Computed values

DFT-PBE run on infinite-layer CaCoO2 in P4/mmm, under uniaxial strain of +1.6% in the [100] direction finished: V/N = 11.8 Å³ per atom
DFT (LDA) run on orthorhombic Sc4YN5 in Immm finished: V/N = 11.6 Å³ per atom
DFT-PBE run on orthorhombic PdNiSi2 in Pmn21, under biaxial strain of +0.5% in the (100) plane finished: V/N = 13.8 Å³ per atom
r2SCAN+D3(BJ) run on trigonal SnWS2Se2 in P3m1 finished: V/N = 21.4 Å³ per atom
DFT-PBEsol run on orthorhombic TaNb5C6 in Pmm2 finished: V/N = 11.3 Å³ per atom
DFT-PBEsol run on tetragonal Re3P in I-42m finished: V/N = 13.8 Å³ per atom
DFT-PBEsol run on Pd5TlAs in P4/mmm, +2% uniaxial strain along [100] finished: V/N = 16.2 Å³ per atom
rVV10 run on HfSnS4 in P2/m finished: V/N = 23.3 Å³ per atom
revTPSS run on rhombohedral ordered In0.5Al0.5N in R3m finished: V/N = 13.1 Å³ per atom
SevenNet-l3i5 (machine-learned potential) run on trigonal HgMg2SeTe2 in P3m1 finished: V/N = 32.8 Å³ per atom
non-SCC DFTB (tight binding) run on 21R-SiC in R3m, -0.75% uniaxial strain along [0001] finished: V/N = 10.5 Å³ per atom; vs experiment: unstrained SiC (P3m1): volume 10.35 Å³/atom (diffraction)
AM05 run on B2 MgPd, under uniaxial strain of +3% in the [001] direction finished: V/N = 15.7 Å³ per atom; vs experiment: unstrained MgPd (Pm-3m): volume 15.19 Å³/atom (diffraction)
PBE+D3 run on 4H-CdI2 in P63mc finished: V/N = 36.2 Å³ per atom; vs experiment: CdI2 (P3m1): volume 35.47 Å³/atom (diffraction)
DFT (LDA) run on B11 TiAg, under uniaxial strain of -0.75% in the [100] direction finished: V/N = 16.0 Å³ per atom; vs experiment: unstrained TiAg (P4/mmm): volume 17.17 Å³/atom (diffraction)
DFT-r2SCAN run on Ru3Cu4Al3 in Pm, at 5 GPa finished: V/N = 12.5 Å³ per atom
SevenNet-l3i5 (machine-learned potential) run on orthorhombic La2PtAlSn2 in Imm2, under biaxial strain of +1.6% in the (001) plane finished: V/N = 27.2 Å³ per atom
DFT-PBE run on LiI in P63mc finished: V/N = 33.5 Å³ per atom; vs experiment: LiI (Fm-3m): volume 27.00 Å³/atom (diffraction)
DFT-r2SCAN run on cubic K2SeBr6 in Fm-3m, P = 3 GPa finished: V/N = 28.2 Å³ per atom; vs experiment: K2SeBr6 (Fm-3m) at ambient pressure: volume 30.91 Å³/atom (diffraction)
DFT-r2SCAN run on orthorhombic ZrHf2TaSi8 in C222 finished: V/N = 15.7 Å³ per atom
DFT-PBE run on orthorhombic Sr2RhO2S2 in Imm2, under biaxial strain of +2% in the (001) plane finished: V/N = 19.2 Å³ per atom
DFT-PBEsol run on berthierite (FeSb2S4), P = 2 GPa finished: V/N = 18.3 Å³ per atom; vs experiment: FeSb2S4 (Pnma) at ambient pressure: volume 21.65 Å³/atom (diffraction)
DFT-PBEsol run on CaC2-type BaO2 finished: V/N = 16.2 Å³ per atom; vs experiment: volume 16.52 Å³/atom (diffraction)
PBE+D3(BJ) run on orthorhombic Sb2S3 in Pnma, under uniaxial strain of +0.75% in the [010] direction finished: V/N = 23.5 Å³ per atom; vs experiment: unstrained Sb2S3 (Pnma): volume 24.37 Å³/atom (diffraction)
DFT-PBE run on Y2GeSiO7 in Pm, +2% biaxial strain in the (001) plane finished: V/N = 14.0 Å³ per atom